Calculated properties

Sc3Zr3BeP2 (P-62m) by DFT (r2SCAN) => volume 18.9 Å³/atom
CoMnMoO6 (P-42_1m) by PBE+U => volume 10.7 Å³/atom
CaTe (Cmcm) by DFT-PBE => volume 35.3 Å³/atom; vs lab value: CaTe (Fm-3m): volume 31.93 Å³/atom (diffraction)
MnFe2O4 (Cmcm) by r²SCAN+U => volume 10.1 Å³/atom; vs lab value: MnFe2O4 (Fd-3m): volume 10.96 Å³/atom (diffraction)
KB2O3F (P6_3) by DFT-PBE => volume 12.3 Å³/atom
Mg8PdPb4 (Pm-3m) by DFT (r2SCAN) => volume 24.6 Å³/atom
ReOCl3 (C2/m) by r²SCAN+rVV10 => volume 20.8 Å³/atom
Li2SrTiO4 (I-42m) by hybrid DFT (HSE06) => volume 12.0 Å³/atom
Ca4Rh5Si3 (C2/m) by DFT (r2SCAN) => volume 17.1 Å³/atom
La2TaSbO8 (P-1) by hybrid DFT (HSE06) => volume 13.5 Å³/atom
Mn3B2 (P4/mbm) by DFT-PBE => volume 8.8 Å³/atom
CoBeSi (Imm2), no spin by DFT (r2SCAN) => volume 9.6 Å³/atom
Fe5Rh3 (Im-3m) by DFT-PBE => volume 13.2 Å³/atom
RbCdZrF7 (Cmcm) by DFT (r2SCAN) => volume 16.1 Å³/atom
Lu2O2Te (P-3m1) by DFT (r2SCAN) => volume 17.8 Å³/atom
Nb2Zn (I4/mmm) by DFT (r2SCAN) => volume 16.7 Å³/atom